ScBi₂AlO₆ (R3); SevenNet-l3i5 (machine-learned potential) (remark: without LO-TO splitting); highest zone-center phonon 578 cm⁻¹
In₂SeS (R3m), biaxial ε_∥ = -0.75%, (0001) plane; PBE+D3(BJ); strain normal to the (0001) plane 0.589 %
Si₃CGe₂ (Cm); PET-OMat-S (machine-learned potential); volume 17 Å³ per atom
TaMoS₄ (P6̄m2), biaxial ε_∥ = -0.75%, (0001) plane; rev-vdW-DF2; lattice constant a 3.222 Å; lattice constant c 12.27 Å; density 6.100 g/cm³; mean distance to the nearest neighbour 2.438 Å; shortest distance from Ta to its first shell of neighbours 2.454 Å; longest distance from Ta to its first shell of neighbours 2.454 Å
CoNiGeSi (Pm), -0.8% uniaxial strain along [100]; MACE-MPA-0 (machine-learned potential); energy relative to the unstrained cell 0.434 meV/atom; uniaxial stress, positive in tension -1.417 GPa
RbGaCuN₂ (P4̄m2), constrained to the RbScCuN₂ lattice; DFT-LDA; density of states within about 0.2 eV of the Fermi level 0.539 states/eV per atom
Sn₂GeSeTe₂ (P3̄m1), biaxial ε_∥ = +0.8%, (0001) plane; GGA-PBEsol (remark: doubtful); energy relative to the unstrained cell 0.552 meV/atom
NbWTe₄, 2D sheet, ε_biax = +1.5% in plane; GGA-PBE; mean distance to the nearest neighbour 2.763 Å; height between the outermost atoms 3.771 Å; shortest distance from Te to its first shell of neighbours 2.740 Å; longest distance from Te to its first shell of neighbours 2.841 Å
SrPbTi₂O₆ (Amm2), biaxially strained by -3% in the (001) plane, cell otherwise fixed; GGA-PBEsol; hole mass (harmonic mean over directions) 0.612 m_e; energy relative to the unstrained cell 30.75 meV/atom; mean in-plane stress, positive in tension -14.47 GPa
InAl3As4 (P-43m), +2.25% uniaxial strain along [001], other dimensions held; GGA-PBE; electron effective mass 0.07 electron masses
Hg2SeTe (P3m1), +3% uniaxial strain along [11-20], other dimensions held; SevenNet-0 (machine-learned potential); lowest optical phonon at the zone centre (negative if imaginary) 17.49 cm⁻¹
Ta₂C (R3̄m); PET-OMat-S (machine-learned potential); volume 14 Å³ per atom; vs observed: Ta2C (P-3m1): volume = 13.77 Å³/atom (293 K, diffraction)